NiPtFeMn (Pmmm, no. 47); DFT (PBEsol); lattice constant a: 3.639 Å; lattice constant b: 3.661 Å; lattice constant c: 3.680 Å; density: 12.35 g/cm³; mean distance to the nearest neighbour: 2.581 Å; shortest distance from Pt to its first shell of neighbours: 2.581 Å
Au$_{2}$NaKRb$_{4}$O$_{2}$ (P4/mmm, no. 123); DFT (PBEsol); volume: 29.6 Å³ per atom
cubic K3Bi (Fm-3m); rev-vdW-DF2; lowest optical phonon at the zone centre (negative if imaginary): 57.23 cm⁻¹
CsICl2 (R-3m); GW (G0W0 from PBE); theoretical band gap: 4.44 eV
SnSSe (Cm, no. 8); DFT (LDA); theoretical band gap: 0.58 eV; vs experimental value: SnSSe (alloy, P-3m1): band gap = 1.59 eV (nanostructure, diffuse reflectance)
ordered Sn$_{0.5}$Ge$_{0.5}$O, two-dimensional crystal; GLLB-SC; theoretical smallest direct gap: 3.351 eV
ordered Cd$_{0.25}$Zn$_{0.75}$Te (P3m1, no. 156); DFT (PBEsol); electron effective mass: 0.08 electron masses
L10 GaMn (P4/mmm); r2SCAN+rVV10 (remark: not the ground state; doubtful: it relaxed to a cell whose proportions differ from the given one's by over 8%); magnetic moment: 0.00 μB per atom
baria (P4/nmm, no. 129); DFT (PBE) (remark: doubtful); hole mass (harmonic mean over directions): 1.572 m_e
Mn3TeO6 (R-3); DFT (r2SCAN) (remark: not the ground state); volume: 12.1 Å³ per atom; vs experimental value: volume = 12.11 Å³/atom (293 K, diffraction)
ReWS$_{4}$, two-dimensional crystal; DFT (PBEsol); density of states within about 0.2 eV of the Fermi level: 0.523 states/eV per atom
Al$_{3}$As$_{2}$Sb (Pm, no. 6); MACE-MPA-0+D3(BJ) (machine-learned potential); elastic Debye temperature: 317.5 K
V2SeS (C2/m); PET-MAD-S 1.6 (machine-learned potential); lowest optical phonon at the zone centre (negative if imaginary): -144.4 cm⁻¹
B2 FeCo (Pm$\bar{3}$m, no. 221); PET-OMat-S (machine-learned potential) (remark: without LO-TO splitting); highest zone-center phonon: 240 cm⁻¹
ZnCo2Ge (Fm-3m); DFT (PBEsol); volume: 11.3 Å³ per atom
TiO2 (P3121), on the lattice of SnO2; DFT (PBEsol); static dielectric constant: 8.6; vs experimental value: unstrained TiO2 (rutile, P42/mnm): static permittivity = 100 (static)